Computed values

When h-BN (under uniaxial strain of +2% in the [0001] direction) is calculated with GW (G₀W₀@PBE), the calculated smallest direct gap is 5.281 eV. Experimentally, BN (hexagonal (layered), P63/mmc) has a smallest direct gap of 6.42 eV (film, 300 K, photocurrent excitation spectroscopy).